Computed values

compound & symmetry & case & theory & remark & result & observed \\
\hline
C1 Cl1 Ga1 & No. 164 & - & rev-vdW-DF2 & - & mean atomic volume 15.5 Å^3/atom & - \\
I1 Li1 O4 & No. 88 & 2D slab, 1-layer-thick film & r²SCAN+D4 & - & me* 1.08 m0 & - \\
2H-WS2 & No. 194 & 2D slab, 2L & LAK & - & theoretical direct band gap 2.040 eV & bulk WS2 (P63/mmc): smallest direct gap 1.97 eV (spectroscopic ellipsometry) \\
Ge2 Nb1 O8 Ti1 & No. 21 & - & MACE-MPA-0 (machine-learned potential) & - & mean atomic volume 12.2 Å^3/atom & - \\
TaMoAs2I2 & Cm & - & rev-vdW-DF2 & doubtful & near-Fermi-level density of states (DOS, window half-width ≈ 0.2 eV) 0.387 states/eV per atom & - \\
Fe2TeSO8F2 & C2 & - & DFT (PBEsol) & - & theoretical largest gap near EF 1.016 eV; theoretical energy gap between occupied and unoccupied states 1.016 eV & - \\
2H-GaAs(10-10) surface & - & 10.3 Å slab & revPBE+D3(BJ) & - & E_vac − E_CBM 3.65 eV & GaAs (F-43m): electron affinity 4.07 eV (p-type) \\
gray As & R-3m & - & LAK & - & theoretical E_gap 0.00 eV & As (amorphous): band gap 1.18 eV (300 K) \\
theta-Al2O3(100) surface & - & 5.8 Å slab & PBE0@PBE & - & theoretical E_gap 6.72 eV & bulk Al2O3 (θ, C2/m): band gap 7.4 eV \\
SrTa2NbC6 & Cm & - & DFT (PBE) & - & enthalpy of formation 0.11 eV per atom & - \\
magnesium hafnium boride MgHfB4 & No. 47 & Li_Mg, on 1 of 4 sublattice sites & DFT (PBE) & - & near-Fermi-level density of states (DOS, window half-width ≈ 0.4 eV) 0.225 states/eV per atom & - \\
cesium mercury chloride Cs2HgCl4 & No. 4 & - & DFT (PBEsol) & - & mean atomic volume 35.4 Å^3/atom & Cs2HgCl4 (Pnma): volume 35.38 Å³/atom (diffraction) \\
zinc-blende HgSe(110) surface & - & 4.4 Å slab & PBE+D3(BJ) & - & ionisation energy 5.40 eV & HgSe (F-43m): ionisation energy 5.8 eV (photoelectric threshold) \\
intermetallic CoAg(10-10) surface & No. 194 & 9.2 Å slab & DFT (PBEsol) & - & net spin moment 0.82 μB per atom & - \\
Ge1 Sb2 Te4 & No. 166 & Ga_Ge, on 1 of 4 sublattice sites & DFT (PBE) & doubtful: it includes the strain energy of another functional's geometry & substitutional energy -0.31 eV & - \\
ordered Hf0.5Ti0.5O2 & No. 88 & - & HSEsol & doubtful: it includes the strain energy of another functional's geometry & formation energy referenced to the P42/nmc phases of HfO2 and TiO2 -62.89 meV atom⁻¹ & - \\
skutterudite LaRu4P12 & - & - & DFT (r2SCAN) & - & lattice constant a 8.079 angstrom & a = 8.06 Å (filled skutterudite, high-pressure synthesis) \\
magnesium oxide MgO & - & (001) slab, ~8 Å thick, outermost Mg replaced by Zn & DFT (PBEsol) & - & ionisation energy 5.02 eV & - \\
Ge6 S1 Te5 & No. 1 & In_Ge (site 1 of 6), on 1 of 12 sublattice sites & PET-OMat-S (machine-learned potential) & doubtful & substitutional energy -0.23 eV & - \\
HfTiN & Cmmm & - & rev-vdW-DF2 & doubtful: it includes the strain energy of another functional's geometry & enthalpy of formation -1.46 eV per atom & - \\
RuSe2 & Pa-3 & (001) surface, 8.9 Å film & DFT (PBEsol) & - & surface energy γ 1.19 J/m^2 & - \\
vanadium tin selenide VSnSe4 & - & 2D slab & DFT (PBEsol) & - & lattice constant a 3.436 angstrom; unit-cell edge length b 6.614 angstrom; mean nearest-neighbour (NN) spacing 2.513 angstrom; vertical distance between the top and bottom atoms 3.132 angstrom; average distance from Se to its 3 nearest neighbors 2.604 angstrom & - \\
cesium tin fluoride Cs2SnF6 & No. 164 & (11-20) face, 12.6 Å slab & HSE06@PBE & - & theoretical E_gap 7.54 eV & - \\
fluorite CdF2(111) surface & - & 19.0 Å slab & LAK & doubtful: it includes the strain energy of another functional's geometry & surface energy γ 0.59 J/m^2 & - \\
ordered Ba0.5Ca0.5Si2 & No. 20 & - & PET-MAD-S 1.6 (machine-learned potential) & - & lowest zone-centre optic mode frequency (negative when imaginary) 70.44 cm⁻¹ & - \\
ordered Ga0.5Al0.5Sb & No. 8 & - & WC & - & near-Fermi-level density of states (DOS, window half-width ≈ 0.2 eV) 0.392 states/eV per atom & - \\
Cl2 I2 Mn1 Pb1 & No. 10 & 2D slab, 1-layer-thick film & PBE+D3(BJ) & - & E_vac − E_CBM 4.06 eV & - \\
Ge1 Si1 Ta1(0001) surface & No. 153 & 6.6 Å slab & DFT (PBEsol) & - & surface energy γ 2.29 J/m^2 & - \\
indium aluminum gallium oxide InAl2GaO6 & No. 146 & - & MACE-MPA-0 (machine-learned potential) & - & elastic tensor component C44 85.74 GPa; largest normal-mode wavenumber at the simulation cell's Brillouin-zone center 665.8 cm⁻¹; formation energy referenced to the R3 phases of InAl3O6 and InGa3O6 8.860 meV atom⁻¹; Poisson's ratio from the Hill-averaged bulk and shear moduli 0.291; longitudinal wave velocity of the polycrystalline aggregate 7.628 km/s; polycrystalline transverse sound velocity 4.140 km/s & - \\
3C-SiC & - & - & DFT (PBE) & - & mean atomic volume 10.6 Å^3/atom & volume 10.35 Å³/atom (diffraction) \\
ZnSnO3 & C2/m & (100) surface, 12.6 Å film & HSE06@PBE & - & theoretical E_gap 2.23 eV & ZnSnO3 (phase not stated): band gap 3.5 eV (1e+20 carriers per cm³) \\
scandium indium aluminum nitride ScInAl2N4 & No. 156 & (11-20) face, 8.3 Å slab & r²SCAN+D3(BJ) & - & ionisation energy 4.87 eV & - \\